Computed values

formula	symmetry	method	volume [Å³/atom]	measured
orthorhombic RhSr₂Zn	Amm2	r2SCAN	28.3	-
triclinic CoPaS₄U	P-1	r2SCAN	21.3	-
orthorhombic ordered Sr₀.₅Ca₀.₅Ag	Pmma	r2SCAN	29.3	-
tetragonal AlAu₃Ga₄Y₂	P-4m2	r2SCAN	19.2	-
tetragonal Ba₄Sr₅	I4/mmm	r2SCAN	61.9	-
monoclinic CsO₄SrTa	P2₁/m	r2SCAN	22.5	-
tetragonal Ba₄F₁₀Sn	I4/m	r2SCAN	19.1	-
orthorhombic BaMg₄Zn₂	Cmmm	r2SCAN	25.0	-
tetragonal GeSb₂Ti₄	I4/mcm	r2SCAN	19.0	-
triclinic FeLi₂O₁₄P₄V	P1	r2SCAN+U	11.8	-
orthorhombic In₂Mg₃Rh₃	Pmmm	r2SCAN	16.7	-
Ca2Rh2Ge	Fdd2	r2SCAN	20.9	-
tetragonal B₂GeMo₅	I4/mcm	r2SCAN	12.8	-
Rb3Ba2PaS6	C2/m	r2SCAN+rVV10	31.8	-
monoclinic CrNbSe₄	P2/m	r2SCAN+rVV10	22.4	-
K3Sm2TbTe6	C2/m	r2SCAN+rVV10	35.7	-
monoclinic KNpO₄	P2₁/c	r2SCAN	17.0	-
monoclinic Ga₂Sc₈Zn	C2/m	r2SCAN	21.6	-
AgMgSn2Se4	P2/m	r2SCAN	23.6	-
SrCaSn	P21/m	r2SCAN	35.2	SrCaSn (Pnma): volume 35.12 Å³/atom (diffraction)
trigonal CaIrLaO₆	P-31c	r2SCAN	14.6	-
NaPbP3O9	P-1	r2SCAN	13.3	-
hexagonal C₂SiZr₃	P6₃/mmc	r2SCAN	15.2	-
Hg2OsCl8	C2/m	r2SCAN+rVV10	26.9	-